crystal & symmetry & method & volume [Å³ per atom] & observed \\
\hline
EuH2 & Pnma & r²SCAN & 13.3 & volume 14.20 Å³/atom (diffraction) \\
Na2MgAlF7 weberite & - & r²SCAN+rVV10 & 11.5 & volume 11.67 Å³/atom (133 K, diffraction) \\
K2SiS3 & C2/m & HSE06 & 28.0 & - \\
Heusler Co2VGa & - & r²SCAN & 11.7 & volume 12.08 Å³/atom (diffraction) \\
CaSmGa & Pnma & r²SCAN & 27.0 & - \\
Pd3 Te4 & R-3m & vdW-DF-cx & 22.9 & - \\
Na2Ti4O9 & C2/m & r²SCAN & 12.3 & - \\
Nb8 Rh23 Zn1 & P4/mmm & r²SCAN & 14.5 & - \\